Calculated properties

compound & symmetry & system & functional & remark & bulk modulus B$_{0}$ [GPa] & experiment \\
\hline
Zn$_{2}$SeTe & P3m1, #156 & - & Stillinger-Weber (force field) & - & 75 & - \\
AlLa & Pm$\bar{3}$m, #221 & - & PBEsol & - & 55 & - \\
cubic BaTiO3 & Pm-3m & - & SevenNet-0 (machine-learned potential) & - & 160 & bulk modulus = 200 GPa (cubic perovskite) \\
KLaZr$_{2}$O$_{6}$ & P4/mmm, #123 & - & MACE-MPA-0 (machine-learned potential) & - & 164 & - \\
HfZrC$_{2}$ & P4/mmm, #123 & - & PBE & - & 231 & - \\
Sc$_{2}$InAlN$_{4}$ & Pmmm, #47 & - & PBEsol & - & 209 & - \\
Sc$_{3}$In$_{2}$N$_{5}$ & I4/mmm, #139 & - & PBEsol & - & 198 & - \\
MgSiAs$_{2}$ & Pna2$_{1}$, #33 & - & PET-OMAD-S (machine-learned potential) & - & 59 & - \\
PbSnO$_{3}$ & P4mm, #99 & on the lattice of PbTiO3 & rev-vdW-DF2 & - & 192 & - \\
rocksalt LuS & - & - & SevenNet-l3i5 (machine-learned potential) & - & 99 & - \\
spinel CdAl$_{2}$S$_{4}$ & - & - & SevenNet-0 (machine-learned potential) & - & 84 & CdAl2S4 (defect chalcopyrite, I-4): bulk modulus = 44.6 GPa (second-order Birch-Murnaghan fit, high-pressure X-ray diffraction) \\
GaP & - & on the lattice of GaAs & PBE & - & 39 & unstrained GaP (zincblende, F-43m): bulk modulus = 88.2 GPa (ultrasonic) \\
diamond cubic Sn & - & - & PBE & - & 35 & bulk modulus = 43 GPa (diamond cubic (alpha)) \\
rocksalt InN & - & on the lattice of HfN & PET-OMat-S (machine-learned potential) & - & 253 & unstrained InN (Fm-3m): bulk modulus = 170 GPa \\
ScAlN$_{2}$ & P3m1, #156 & at 5 GPa & PBEsol & - & 173 & - \\
CoNi$_{2}$Pd$_{2}$ & R3m, #160 & - & PET-OMat-S (machine-learned potential) & - & 181 & - \\
Al3Ga2P4As & R3m & - & PET-MAD-S 1.6 (machine-learned potential) & - & 77 & - \\
Cd2HfGeO6 & R3 & - & PET-MAD-S 1.6 (machine-learned potential) & - & 161 & - \\
Pb$_{2}$NI & R$\bar{3}$m, #166 & - & SevenNet-0 (machine-learned potential) & - & 48 & - \\
ScSi2NbO8 & I-4m2 & - & MACE-MPA-0+D3(BJ) (machine-learned potential) & - & 210 & - \\
L10 AuCu & P4/mmm & - & EAM (force field) & - & 123 & AuCu (alloy, Fm-3m): bulk modulus = 163 GPa ((C11+2C12)/3 from measured elastic constants) \\
Cu & Fm-3m & - & PET-OMAD-S (machine-learned potential) & - & 152 & bulk modulus = 137 GPa (fcc, 298 K) \\
ilmenite-type ZnSiO$_{3}$ & - & - & r2SCAN & - & 215 & bulk modulus = 216 GPa (ilmenite, static compression XRD) \\
monoclinic NiP$_{2}$ & C2/c, #15 & - & PBEsol & doubtful & 134 & - \\